Calculations on trigonal Sc3C2 (P-3m1, no. 164) with r2SCAN meta-GGA yield a volume of 17 Å³/atom.
With r2SCAN+D3(BJ), we obtain for rhombohedral C4F6 (R-3m, no. 166) (+3% (0001) biaxial strain, out-of-plane dimension fixed) (remark: without LO-TO splitting) a highest zone-center phonon of 2386 cm-1.
Calculations on thortveitite (Sc2Si2O7) (C2/m) (at 3 GPa) with mBJ yield a hole mass (harmonic mean over directions) of 4.015 m_e.
Calculations on hexagonal ScSnN (P-6m2, no. 187) (P = 10 GPa) with r2SCAN meta-GGA yield a lattice constant a of 3.253 Å, a lattice constant c of 10.37 Å, a density of 6.209 g/cm³, a mean distance to the nearest neighbour of 2.340 Å and a mean distance from the Sn site to its first shell of neighbours of 2.988 Å.
Calculations on MgSnN2 (Cm) with DFT (PBEsol) yield an elastic Debye temperature of 468.1 K.
Calculations on orthorhombic YAsTe (Pnma, no. 62) (sheared by +3% between the [001] and [100] axes) with r2SCAN meta-GGA (remark: doubtful: the cells may differ in a second way, such as a distortion that only some of them made, so their differences needn't come from the stated change) yield an energy relative to the unstrained cell of 1.105 meV/atom and a shear stress of 0.499 GPa.
Calculations on tetragonal AuZnAs (P-42m, no. 111) with AM05 (remark: doubtful: it includes the strain energy of another functional's geometry) yield an energy relative to the F-43m order of 33.31 meV/atom.
With AM05, we obtain for tetragonal Ti3MnFe2 (P4/mmm, no. 123) (remark: doubtful: it includes the strain energy of another functional's geometry) a formation energy of -0.4 eV/atom.
Calculations on tetragonal Y2CoGa8 (P4/mmm, no. 123) with DFT-LDA yield a density of states within about 0.4 eV of the Fermi level of 0.349 states/eV per atom.
Calculations on triclinic AgAuS (P1, no. 1) (P1-ordered, unlike-pair fraction 62%) with rev-vdW-DF2 (remark: doubtful: the cells may differ in a second way, such as a distortion that only some of them made, so their differences needn't come from the stated change) yield an energy relative to the P21/m order of -13.42 meV/atom.
With HSE06 hybrid DFT, we obtain for ZnGa2S2TeSe (P1) a calculated band gap of 2.5 eV.
Calculations on monoclinic Tl2Cu2ZrSe4 (C2/m, no. 12) (+1% equibiaxial strain in (001)) with DFT (PBEsol) yield an energy relative to the unstrained cell of 1.008 meV/atom and a mean in-plane stress, positive in tension of 0.792 GPa.
Calculations on Sr4CrFeO6 (C2/m) (+1.6% uniaxial strain along [001], other dimensions held) with r2SCAN meta-GGA yield a calculated band gap of 0.7 eV.
With HSE06 hybrid DFT, we obtain for monoclinic AuAg (P2_1/m, no. 11) a bulk modulus of 113 GPa.
With BEEF-vdW, we obtain for tetragonal Hf4CrN4 (I4/m, no. 87) a volume of 12 Å³/atom.
Calculations on Pt3Ag5 (Cmmm) with EAM (force field) (remark: without LO-TO splitting) yield a highest zone-center phonon of 200 cm-1.
With MS0, we obtain for monoclinic Hf2S3Te (C2/m, no. 12) (uniaxial strain ε = -1% along [010]) a density of states within about 0.4 eV of the Fermi level of 0.131 states/eV per atom.
With HSE06 hybrid DFT, we obtain for Fe3SnCd2 (P4/mmm) a density of states within about 0.2 eV of the Fermi level of 0.338 states/eV per atom, a spin polarisation near the Fermi level of -41.28 % and a largest spin moment on one atom of 3.283 μB.
Calculations on tetragonal Fe3MnNi12 (P4/mmm, no. 123) with HSE06 hybrid DFT yield a calculated band gap of 0.0 eV.
With optB88-vdW, we obtain for Ge3In2Te6 (R-3m) (remark: doubtful: it includes the strain energy of another functional's geometry) a formation energy of -0.2 eV/atom.
Calculations on tetragonal Hg2Cd2S2TeSe (P4/mmm, no. 123) with PET-MAD-S 1.6 (machine-learned potential) yield a bulk modulus of 62 GPa.
Calculations on geikielite (MgTiO3) (R-3) (-4.5% uniaxial strain along [0001]) with r2SCAN meta-GGA yield a volume of 10 Å³/atom. Experiment gives unstrained MgTiO3 (R-3) a volume of 10.25 Å³/atom (diffraction).
With DFT (PBEsol), we obtain for GeO2 (P21/c) a lowest optical phonon at the zone centre (negative if imaginary) of -70.14 cm⁻¹, a mean electronic relative permittivity of 3.117 and a long-wavelength refractive index (mean over directions) of 1.766. As measured, GeO2 (P42/mnm) has an electronic permittivity of 4.1 (in the basal plane). As measured, GeO2 (quartz, P3121) has a refractive index of 1.735.
With HSE06 hybrid DFT, we obtain for monoclinic Li2PbSnS2Se2 (P2, no. 3) (-0.75% equibiaxial strain in (001)) a longest distance from S to its first shell of neighbours of 2.454 Å and a strain normal to the (001) plane of 0.775 %.